Simulation summary

* Pb3Si3N8 (space group P-6), +0.8% biaxial strain in the (0001) plane: GW (G₀W₀@r2SCAN) calculated direct band gap 1.033 eV
* SrTiO3 (strontium titanate) (space group I4/m), +2% biaxial strain in the (001) plane: DFT (PBEsol) calculated bandgap energy 3.09 eV; vs experiment: unstrained SrTiO3 (cubic perovskite, Pm-3m): band gap = 3.25 eV
* SrCu3O4 (space group Pm-3n): SevenNet-l3i5 (machine-learned potential) polycrystalline shear modulus in the Voigt-Reuss-Hill approximation 54.48 GPa, E_Hill 145.5 GPa, single-crystal elastic constant C11 212.9 GPa, single-crystal elastic constant C12 114.2 GPa, single-crystal elastic constant C44 58.18 GPa, Poisson's ratio (Voigt–Reuss–Hill average) 0.335
* LaCoSn4 (space group Cmcm), on the lattice of LaCoIn4: DFT-LDA density of states within about 0.4 eV of the Fermi energy 0.593 states/eV per atom
* Fe9Al2In (space group P-3m1): DFT (r2SCAN) E_form -0.05 eV per atom
* YLu2Sc3Pd6 (space group Immm), +0.5% uniaxial strain along [001]: hybrid DFT (HSE06) V/N 19.4 Å³ per atom
* Ba2ScAl3O8 (space group P3): MACE-MPA-0 (machine-learned potential) (remark: without LO-TO splitting) highest-frequency Γ mode without LO–TO splitting 931 cm^-1
* Co2CuAl3 (space group P4/mmm), -0.75% biaxial strain in the (100) plane: DFT (PBEsol) V/N 11.7 Å³ per atom
* MnPd3Ni4 (space group I4/mmm): HISS density of states within about 0.2 eV of the Fermi energy 0.251 states/eV per atom, spin polarisation of the electronic states near the Fermi level -10.59 %, largest local magnetic moment (spin contribution) 4.474 Bohr magnetons
* Sr2Ni2Al (space group Immm): MACE-MPA-0 (machine-learned potential) polycrystalline shear modulus in the Voigt-Reuss-Hill approximation 21.59 GPa, E_Hill 52.80 GPa, Poisson's ratio (Voigt–Reuss–Hill average) 0.223, aggregate compressional wave velocity V_P 3.654 km s⁻¹, isotropic aggregate V_S 2.182 km s⁻¹, Debye temperature from elastic constants 251.3 K
* RuGe2 (space group I4/mcm): PET-MAD-S 1.6 (machine-learned potential) bulk modulus B_0 133 GPa
* FeIr2Zn (space group P4/mmm), +1% biaxial strain in the (001) plane: PBEsol+DMFT max. long-lived d moment (PM state) 1.496 Bohr magnetons, max. instantaneous d moment 2.232 Bohr magnetons, quasiparticle mass enhancement 2.764
* MoMnIr2 (space group P4/mmm): DFT (r2SCAN) (remark: doubtful) E_form -0.29 eV per atom
* Ca5Mn5O13 (space group P4/m): DFT (PBEsol) (remark: not the ground state) V/N 11.1 Å³ per atom
* Co2Cu3Ni3 (space group Pm): DFT (PBEsol) cell parameter a 4.975 Å, cell parameter along the b axis 3.474 Å, lattice parameter c 5.504 Å, calculated density 9.384 g/cm^3, average nearest-neighbor distance 2.439 Å, conventional unit cell angle β 115.7 degrees
* TaWN2 (space group P-6m2): DFT (PBEsol) (remark: without LO-TO splitting) highest-frequency Γ mode without LO–TO splitting 562 cm^-1
* tetragonal TlSe (space group I4/mcm): BLYP calculated direct band gap 0.807 eV; vs experiment: smallest direct gap = 0.99 eV (in the basal plane, polarised optical measurement)
* Ca3MgZn2N2As2 (space group Pm): PET-OMat-S (machine-learned potential) V/N 18.8 Å³ per atom
* Mn2Ti3AlS8 (space group R-3m): PBEsol+DMFT max. long-lived d moment (PM state) 4.715 Bohr magnetons, max. instantaneous d moment 4.747 Bohr magnetons
* Fe4Co3PdB4 (space group Amm2), +3.6% shear strain between [100] and [010]: DFT (r2SCAN) total magnetic moment per atom 1.11 μB per atom
* Lu2CN2O2 (space group P-3m1): DFT (PBEsol) lowest optical phonon frequency at Γ (imaginary shown as negative) 92.46 cm^-1
* sudburyite (palladium antimonide): WC V/N 20.3 Å³ per atom; vs experiment: volume = 20.10 Å³/atom (diffraction)
* ordered In0.75Al0.25P (space group R-3m), +3% uniaxial strain along [0001], other dimensions held: DFT-LDA (remark: doubtful) density of states within about 0.2 eV of the Fermi energy 0.525 states/eV per atom
* MgNb2Pt4Zn (space group R-3m): optB88-vdW density of states within about 0.2 eV of the Fermi energy 0.711 states/eV per atom